Calculated properties

* Zr$_{2}$Hf$_{2}$C$_{2}$O$_{2}$N (R-3m): DFT-r2SCAN magnetic moment per atom 0.00 Bohr magnetons per atom
* Bi2O3 (P21/m): r2SCAN+rVV10 calculated density 8.27 g cm⁻³, E$_{coh}$ 3.95 eV atom⁻¹ [measured: Bi2O3 (monoclinic, P21/c): cohesive energy = 3.573 eV per atom (0 K); Bi2O3 (α (bismite), P21/c): density = 9.371 g/cm³ (298 K, X-ray density)]
* ZnCu$_{2}$SiSe$_{3}$S (Cm): DFT-r2SCAN modulus of rigidity (G) 33 GPa, E 86 GPa
* AlLiCs$_{2}$As$_{2}$(010) surface (Ibam): HSE06, with the vacuum from r2SCAN+rVV10 ionization energy (HSE06) 1.62 eV, EA (HSE06) -0.51 eV
* HgLi$_{2}$S$_{2}$ (C2/m): derived from HSE06, and from the study of doping limits (r2SCAN+rVV10, against HSE06's band edges) separation of the n-type and p-type Fermi-level pinning energies 1.38 eV
* x-Ca$_{2}$SiO$_{4}$: DFT-r2SCAN formation energy per atom -3.31 eV atom⁻¹ [measured: Ca2SiO4 (orthorhombic): formation enthalpy = -2318 kJ/mol]
* Bi$_{2}$Ra$_{2}$O$_{7}$ (Imma): r2SCAN+rVV10 formation energy per atom -1.82 eV atom⁻¹
* Pr$_{2}$Ge$_{2}$O$_{7}$ (Fd-3m): DD-r2SCANH (remark: 4f levels left out) E$_{g}$^dir − E$_{g}$ (DD-r2SCANH) 0.22 eV
* VCu$_{3}$Te$_{3}$Se (R3m): DFT-r2SCAN (remark: the magnetic order is undecided) maximum magnetic moment on an individual atom 0.33 Bohr magnetons, saturation magnetic polarisation J$_{s}$ 0.00 T, magnitude of the spin polarization at the Fermi level 51 %, energy advantage of parallel spin alignment over the best alternative arrangement 1 meV per magnetic atom
* NbKSe$_{2}$ (P6$_{3}$/mmc): r2SCAN+rVV10 mean atomic volume 22.5 Å^3/atom [measured: volume = 22.34 Å³/atom (diffraction)]
* LaAlN2 (P4/nmm), (001) surface: r2SCAN+rVV10 surface energy σ 1.49 J m⁻²
* GaTi$_{2}$N MAX phase(20-21) surface: DFT-r2SCAN surface energy σ 1.90 J m⁻²